DFT results

BEEF-vdW run on Ga3Al3N4P2 (P3m1) finished: density of states within about 0.4 eV of the Fermi level = 0.047 states/eV per atom
HSE06 hybrid DFT run on V5W2 (R-3m) finished: density of states within about 0.2 eV of the Fermi level = 0.861 states/eV per atom
BLYP run on Ba2IrPtSe6 (Fm-3m) finished: volume = 28.5 Å³/atom
DFT (PBEsol) run on CdSn5O6, free-standing 2D crystal (remark: doubtful) finished: electron affinity = 3.26 eV
BLYP run on Ti2NbGa2 (P4/mbm) finished: density of states within about 0.2 eV of the Fermi level = 0.989 states/eV per atom
r2SCAN0 run on C4H6O2Se2 (P-1) finished: theoretical smallest direct gap = 3.805 eV
AM05 run on VCrB4 (Pmma) finished: density of states within about 0.4 eV of the Fermi level = 0.556 states/eV per atom, spin polarisation near the Fermi level = 27.02 %, largest spin moment on one atom = 1.201 μB
r2SCAN meta-GGA run on OsCoSn4 (I422) finished: energy of formation = 0.11 eV/atom
TM run on Mn2PtCu8 (C2/m) (remark: not the ground state) finished: net moment = 0.72 μB/atom
WC run on PdSn (Pnma), +1.6% uniaxial strain along [010] finished: density of states within about 0.2 eV of the Fermi level = 0.255 states/eV per atom
HSE06 hybrid DFT run on MgHg2Zn3Se6 (Pmm2) finished: theoretical band gap = 1.46 eV
r2SCAN meta-GGA run on Zr4Ti4Ag3Au (I4mm) finished: density = 7.804 g/cm³, mean distance to the nearest neighbour = 2.843 Å, lattice constant a = 4.960 Å, lattice constant c = 18.63 Å, mean distance from the Au site to its 14 nearest neighbours = 3.117 Å
WC run on W2Nb2CN (P3m1) (remark: doubtful: it includes the strain energy of another functional's geometry) finished: energy of formation = -0.40 eV/atom
DFT (PBEsol) run on cubic perovskite KYbF3 (remark: doubtful: two programs disagree under PBEsol) finished: energy of formation = -3.68 eV/atom
r2SCAN meta-GGA run on Ti2VSi3 (Amm2), biaxial ε∥ = -1%, (010) plane finished: longest distance from V to its first shell of neighbours = 2.832 Å, strain normal to the (010) plane = 0.943 %
r2SCAN meta-GGA run on Ta3Ru4Cu (Pmmm), under uniaxial strain of +2% in the [001] direction, other dimensions fixed finished: density of states within about 0.2 eV of the Fermi level = 0.282 states/eV per atom, energy relative to the unstrained cell = 6.726 meV/atom, uniaxial stress, positive in tension = 7.236 GPa
optPBE-vdW run on TlUF6 (R-3) finished: volume = 17.9 Å³/atom
DFT (PBEsol) run on ordered Ba0.25Ca0.75S (Cmmm) finished: energy of formation = -2.14 eV/atom
DFT (PBEsol) run on NaGeBiTe3 (P3m1) finished: bulk modulus = 35 GPa
DFT (PBEsol) run on ordered InP0.2As0.8 (Imm2) finished: shear modulus (Hill average) = 27.48 GPa, Young's modulus (Hill average) = 71.12 GPa, Poisson's ratio (Hill average) = 0.294, Vickers hardness (empirical estimate) = 4.150 GPa, longitudinal speed of sound in a polycrystal = 4.164 km/s, transverse speed of sound in a polycrystal = 2.249 km/s
r2SCAN+D3(BJ) run on C10H6Tl2F4N4 (C2/m), at 2 GPa finished: mean electron mass = 1.62 m_e
MACE-MPA-0 (machine-learned potential) run on Ir8Li3ZnGe4 (I4/mmm), in the unit cell of Co8Li3ZnGe4 finished: shear modulus (Hill average) = 159.0 GPa, Young's modulus (Hill average) = 421.5 GPa, elastic constant C11 = 580.5 GPa, elastic constant C12 = 313.0 GPa, elastic constant C13 = 292.5 GPa, elastic constant C33 = 669.9 GPa
r2SCAN-L run on SrNiAgSi (R3m) finished: density of states within about 0.2 eV of the Fermi level = 0.479 states/eV per atom, mean Fermi velocity = 5.530 10⁵ m/s
HSE06 hybrid DFT run on nickel niobate (Cmmm) (remark: not the ground state) finished: largest spin moment on one atom = 1.732 μB
vdW-DF3-opt1 run on Pt2Si (Fm-3m) finished: volume = 15.5 Å³/atom; vs measured: Pt2Si (I4/mmm): volume = 15.49 Å³/atom (diffraction)
mBEEF run on InMnGaCl6 (P312), treated as non-magnetic finished: volume = 26.7 Å³/atom
DFT (PBEsol) run on MgHgZn2TeSe3 (Cm) finished: mean electron mass = 0.09 m_e
GW (G0W0 from PBEsol) run on KSnAs (P63mc) finished: theoretical band gap = 0.50 eV; vs measured: optical gap = 0.65 eV (from a Tauc plot for an indirect gap, at an unstated temperature, by diffuse reflectance)
HSE12s run on MgNdNi2P2 (P-3m1) finished: net moment = 0.50 μB/atom
DFT (PBEsol) run on NbCo2Pb (Fm-3m), in the unit cell of NbCo2Sn finished: density of states within about 0.2 eV of the Fermi level = 1.226 states/eV per atom, mean Fermi velocity = 1.563 10⁵ m/s, spin polarisation near the Fermi level = -63.51 %, largest spin moment on one atom = 0.720 μB
r2SCAN meta-GGA run on FeCd2Al3Ga3 (P-62m) finished: density of states within about 0.2 eV of the Fermi level = 0.482 states/eV per atom, spin polarisation near the Fermi level = -41.10 %, largest spin moment on one atom = 1.500 μB
r2SCAN meta-GGA run on Ca2AgSbS4 (P2/m) finished: lattice constant a = 6.832 Å, lattice constant b = 4.006 Å, lattice constant c = 6.945 Å, density = 4.059 g/cm³, mean distance to the nearest neighbour = 2.789 Å